gamma-molybdenum monocarbide (-2% biaxial strain in the (0001) plane) was studied in PBEsol, where its lowest zone-centre optic mode frequency (negative when imaginary) equals 564.9 cm-1.
Within HSE06, SrAg2O2 (space group I41/amd) is found to have a calculated minimum direct band gap of 2.725 eV.
NaRhSe2 (space group R-3m) was studied in HSE06, where its effective mass of electrons equals 0.29 mₑ.
Within r2SCAN, KRb3SeTe (space group R3m) is found to have an E_form of -1.2 eV per atom.
Zn2Hg2SSeTe2 (space group Cmm2) was studied in r2SCAN, where its density equals 6.680 g cm⁻³, its mean distance to the closest neighbouring atom equals 2.525 Å, its a-axis length equals 8.497 Å, its lattice parameter b equals 8.623 Å, its lattice constant c equals 6.094 Å and its Zn-site bond length averaged over the 4 nearest neighbours equals 2.544 Å.
Within PBEsol, Ca2SnPb3Te6 (space group C2) (remark: doubtful: it relaxed to a cell whose proportions differ from the given one's by over 8%) is found to have a direction-averaged optical dielectric constant of 18.30 and a directionally averaged long-wavelength refractive index of 4.278.
Within r2SCAN+D3(BJ), Nb4Se5STe2 (space group P1) is found to have an E_form of -0.9 eV per atom.
ZrFe4Au (space group F-43m) was studied in HSE06, where its mean atomic volume equals 15 Å3/atom.
Ca2PdCu (space group Fm-3m) was studied in OFR2, where its mean atomic volume equals 21 Å3/atom.
Within HSE06+D3(BJ), Hf2SnS3Se3 (space group P3m1) (+3% biaxial strain in the (0001) plane) is found to have a calculated band-gap energy of 1.1 eV.
As measured, SrCaSi (Pnma) has a volume of 30.63 Å³/atom (diffraction). SrCaSi (space group P42/mmc) was studied in vdW-DF3-opt1, where its mean atomic volume equals 33 Å3/atom.
Within PBEsol+DMFT, Cs2BaMnBr6 (space group P-3m1) is found to have a maximum PM-phase persistent d-shell moment of 4.878 μB and a highest instantaneous on-site magnetic moment of the d electrons of 4.890 μB.